First-principles data

DFT (PBEsol) gives CaO3Ti (space group P4mm) (on the lattice of PbTiO3) (remark: doubtful) a hole mass (harmonic mean over directions) of 1.471 m_e.
DFT (PBEsol) predicts that CLiNO (space group R3m) has an electron effective mass of 0.68 m_e.
When TaIr3 (Pm-3m) is measured, the density is 20.6 g/cm³ (approximate) and a = 3.889 Å (diffraction). DFT (PBE) predicts that L12 TaIr3 (space group Pm-3m) has a density of 20.84 g/cm³, a mean distance to the nearest neighbour of 2.774 Å, a lattice constant a of 3.923 Å and a mean distance from the Ir site to its 12 nearest neighbours of 2.774 Å.
r2SCAN meta-GGA predicts that GeSSeSn (space group Amm2) (at 6 GPa) has a volume of 21 Å³/atom.
rev-vdW-DF2 gives GaB3N3As (space group Cm) an electron effective mass of 0.80 m_e.
WC predicts that FeIrPt2 (space group Fm-3m) (on the lattice of FeIrNi2) has a magnetic moment of 0.6 μB/atom.
rigid-ion Morse (force field) gives O8SiSn3 (space group C2/m) (+1% biaxial strain in the (001) plane) an energy relative to the unstrained cell of 2.409 meV/atom and a mean in-plane stress, positive in tension of 3.475 GPa.
PET-OMat-S (machine-learned potential) predicts that Cu2CoSnSe4 (space group C2) has a formation energy of -0.2 eV/atom.
Experiment gives unstrained O6PbSb2 (P-31m) a band gap of 3.54 eV (powder, UV-vis diffuse reflectance). PBE+SOC predicts that rosiaite-type O6PbSb2 (+1.5% biaxial strain in the (11-20) plane) has a computed band gap of 1.9 eV.
SCAN predicts that AsCuNa (space group P63/mmc) (on the lattice of NaAgAs) (remark: doubtful) has a density of states within about 0.2 eV of the Fermi level of 0.436 states/eV per atom.
rVV10 predicts that HfS2Te2W (space group P3m1) has a volume of 24 Å³/atom.
rev-vdW-DF2 gives AlB4N5 (space group Cm) (at 12 GPa) a lattice constant a of 9.370 Å, a lattice constant b of 2.580 Å, a lattice constant c of 8.010 Å, a density of 2.951 g/cm³, a mean distance to the nearest neighbour of 1.461 Å and a shortest distance from Al to its first shell of neighbours of 1.724 Å.
DFT (PBEsol) gives hexagonal HfPRu (-3% biaxial strain in the (11-20) plane) a strain normal to the (11-20) plane of 2.897 %.
DFT-LDA gives cubic HfO2 (space group Fm-3m) a hole mass (harmonic mean over directions) of 0.705 m_e.
PET-MAD-S 1.6 (machine-learned potential) gives B2InP3 (space group P3m1) a volume of 16 Å³/atom.
rev-vdW-DF2 gives Se2TeV2 (space group R3m) a lattice constant a of 3.601 Å, a lattice constant c of 28.22 Å, a density of 6.090 g/cm³ and a mean distance to the nearest neighbour of 2.574 Å.